Experimentally, unstrained InP (F-43m) has a volume of 25.27 Å³/atom (diffraction). GGA-PBEsol predicts that zinc-blende InP [F-43m] (+3% biaxial strain in the (001) plane) has a volume per atom of 26 A^3/atom.

r²SCAN gives Pb10S9Se [#12] a volume per atom of 27 A^3/atom.

PET-OMat-S+D3(BJ) (machine-learned potential) gives Bi4S3Te3 [#8] (+2.4% biaxial strain in the (100) plane) a volume per atom of 30 A^3/atom.

BLYP predicts that Ta3NbC4 [Cmmm] has a volume per atom of 12 A^3/atom.

PET-OMAD-S (machine-learned potential) gives YTiZr2 [#156] (-1% biaxial strain in the (0001) plane) a volume per atom of 22 A^3/atom.

In experiments on unstrained VNi2 (Immm), the volume is 11.57 Å³/atom (diffraction). GGA-PBEsol predicts that Pt2Mo-type VNi2 [#71] (+1% uniaxial strain along [100]) has a volume per atom of 11 A^3/atom.

GGA-PBE gives In4PAs3 [#65] a volume per atom of 23 A^3/atom.

PET-OMat-S+D3(BJ) (machine-learned potential) gives Cd3ZnS3Se [#160] (+0.8% biaxial strain in the (10-10) plane) a volume per atom of 25 A^3/atom.

GGA-PBEsol gives Ta2TiC3 [#12] (-1.5% uniaxial strain along [100]) a volume per atom of 11 A^3/atom.

GGA-PBEsol predicts that GeY2O4 [#139] has a volume per atom of 13 A^3/atom.

Experiment gives NiSi (Pnma) a volume of 12.09 Å³/atom (diffraction). GFN1-xTB (tight binding) predicts that NiSi [#225] has a volume per atom of 15 A^3/atom.

GGA-PBE predicts that Sc4AlN5 [#139] (at 5 GPa) has a volume per atom of 11 A^3/atom.

GGA-PBE predicts that W3N8 [#65] (+0.5% biaxial strain in the (100) plane) has a volume per atom of 12 A^3/atom.

PET-OMat-S (machine-learned potential) gives Sr2VSnS6 [P-3m1] (at 3 GPa) a volume per atom of 22 A^3/atom.

r²SCAN gives LaHf2TaO8 [#82] a volume per atom of 12 A^3/atom.

r²SCAN predicts that TaW4Nb3 [#65] has a volume per atom of 17 A^3/atom.